Calculated properties

[PBE] Mn₃Sm₂Sb₄S₁₂ (C2/m, monoclinic): ΔEf = -0.77 eV/atom
[revPBE+D3] Zr3Al (Pm-3m): ΔEf = -0.33 eV/atom
[PBE] AgTaO3 (R3c): ΔEf = -1.98 eV/atom
[BLYP] cubic Mg₂Si: ΔEf = -0.24 eV/atom; vs expt.: formation enthalpy -67 kJ/mol
[vdW-DF2] rocksalt SrSe (Fm3̄m, cubic): ΔEf = -2.22 eV/atom; vs expt.: formation enthalpy -385.8 kJ/mol (298 K)
[BEEF-vdW] neodymium boride (NdB₆) (Pm3̄m, cubic): ΔEf = -0.47 eV/atom; vs expt.: formation enthalpy -327 kJ/mol (at 298 K)
[LAK] zirconium iodide (ZrI₃) (Pmmn, orthorhombic): ΔEf = -1.06 eV/atom; vs expt.: ZrI3 (phase not stated): formation enthalpy -1.0299 eV/atom (298 K)
[vdW-DF3-opt2] calcium copper oxide (Ca₂CuO₃) (Immm, orthorhombic): ΔEf = -2.40 eV/atom